PBE+D3 gives K2Mo2O7 [P-1, triclinic] a static dielectric constant of 10.8. In the lab, it shows a static permittivity of 7.5 (triclinic, ceramic, microwave frequency, sintered at 460 °C).

B3LYP gives BaHo2ZnO5 [Pnma] a static dielectric constant of 21.2. In experiments on it, the static permittivity is 17.2 (ceramic, at 9.8 GHz).

BLYP gives BaGa2Si2O8 [C2/c, monoclinic] a static dielectric constant of 8.5. In the lab, BaGa2Si2O8 (phase not stated) shows a static permittivity of 7.6 (ceramic, microwave frequency).

revPBE+D3 gives Sr5Nb4O15 [P-3c1] a static dielectric constant of 72.4. Measurements on it find a static permittivity of 40 (polycrystal, 93% dense, microwave resonator).